First-principles data

## Ti₃MoIr₄ [R3̄m]
DFT (r2SCAN) results
ΔHf: -0.68 eV per atom

## SnSiAs2 [I-42d]
rMS-RPBEl results
ΔHf: 0.12 eV per atom

## CsNa₂P [R3m], on the lattice of CsNa2As
HSE12s results
computed band gap Eg: 0.52 eV

## MgIr₂Se₆ [Cmmm]
DFT-PBEsol results
computed band gap Eg: 0.00 eV

## 3C-metallic silver, +0.75% biaxial strain in the (111) plane
DFT (r2SCAN) results
distance from silver to the furthest atom in its first coordination sphere: 2.924 angstrom

## Pd₂Sn₃ [P6₃/mmc]
DFT-PBEsol results
remark: without LO-TO splitting
highest optical phonon frequency at Γ: 188 1/cm

## B20 RuGe, +0.75% uniaxial strain along [001]
r²SCAN0 results
remark: doubtful
computed lowest direct bandgap: 1.452 eV
experiment: unstrained RuGe (B20 cubic, P213): band gap = 0.15 eV (ceramic, electrical resistivity)

## MnFe₃Co₃Pt [Pmm2], +2.4% biaxial strain in the (010) plane
MACE-MPA-0 (machine-learned potential) results
mean atomic volume: 12.7 Å3/atom